formula; space group; case; method; cell volume per atom [Å³/atom]; measured
CaIr2SiGe; I4mm; -; LAK; 18; -
beta-MgAgSb; -; +0.75% biaxial strain in the (100) plane; SCAN+rVV10; 22; unstrained MgAgSb (I-4c2): volume = 22.27 Å³/atom (diffraction)
intermetallic LaTi2CoIr; Cmcm; -; HSE06; 19; -
orthorhombic BaSi2; -; -3% uniaxial strain along [010]; r²SCAN; 29; unstrained BaSi2 (Pnma): volume = 29.03 Å³/atom (diffraction)
Ba2SrLa3Ca6; I4mm; -; r²SCAN; 46; -
hafnium sulfide (HfS2); R-3m; -; rVV10; 23; -
intermetallic Ti2V3Pd; R-3m; -; HSE06; 15; -
Sr2N2H; C2/c; -; r²SCAN; 18; -
Na3Li3H4At2; C222; -; PBEsol; 17; -
intermetallic CoCuPd8; Cmmm; at 9 GPa; SevenNet-0 (machine-learned potential); 14; -
Ga4NP2As; Pmm2; -; LDA; 18; -
TaMo5; P2/m; -; r²SCAN; 16; -